First-principles data

| Formula | Space group | Case | Method | Remark | Result | experiment |
|---|---|---|---|---|---|---|
| HfNbSnS6 | Cm | - | HSE06+D3(BJ) | doubtful: it includes the strain energy of another functional's geometry | formation energy -1.14 eV/atom | - |
| InAlAsSb | P4/mmm | on the lattice of InGaAsSb | PET-MAD-S 1.6 (machine-learned potential) | - | elastic constant C44 16.33 GPa; Poisson's ratio (Hill average) 0.301; longitudinal speed of sound in a polycrystal 4.042 km/s; transverse speed of sound in a polycrystal 2.155 km/s; elastic Debye temperature 249.9 K | - |
| tetragonal Ge2Sn3ZnO6 | P4mm | - | rVV10 | - | volume 16.9 Å³/atom | - |
| orthorhombic MnFe3N4 | Amm2 | - | RPA@r²SCAN | - | energy relative to the I-42m order -4.535 meV/atom | - |
| La2Pd4CuGa3 | P-4m2 | - | PET-OMat-S (machine-learned potential) | - | elastic constant C44 20.87 GPa; Poisson's ratio (Hill average) 0.440; longitudinal speed of sound in a polycrystal 3.669 km/s; transverse speed of sound in a polycrystal 1.203 km/s; elastic Debye temperature 150.9 K | - |
| monoclinic MnFe7B8 | Cm | - | DFT-PBEsol | - | density of states within about 0.4 eV of the Fermi level 0.740 states/eV per atom; spin polarisation near the Fermi level -62.44 %; largest spin moment on one atom 1.647 μB | - |
| triclinic Be2SnSiPAs3 | P1 | - | DFT-PBEsol | - | volume 19.7 Å³/atom | - |
| monoclinic ZrSn2S2Te2Se2 | C2/m | - | rev-vdW-DF2 | - | density 5.366 g/cm³; mean distance to the nearest neighbour 2.707 Å; lattice constant a 14.04 Å; lattice constant b 3.768 Å; lattice constant c 9.847 Å; β of the conventional cell 106.7 ° | - |
| monoclinic Y2Zr2S7 | C2/m | - | DFT-HSE06 | - | volume 28.5 Å³/atom | - |
| orthorhombic MgBeZn3Se5 | Imm2 | - | DFT-HSE06 | - | formation energy -0.96 eV/atom | - |
| monoclinic AgC5N6H3 | P2_1/c | +1.2% strain applied along the [001] axis | MS0 | - | volume 11.2 Å³/atom | unstrained AgC5N6H3 (P21/c): volume = 10.72 Å³/atom (273 K, diffraction) |
| PtNi2Cu3 | Amm2 | - | PET-OMat-S (machine-learned potential) | without LO-TO splitting | highest zone-center phonon frequency 253 cm-1 | - |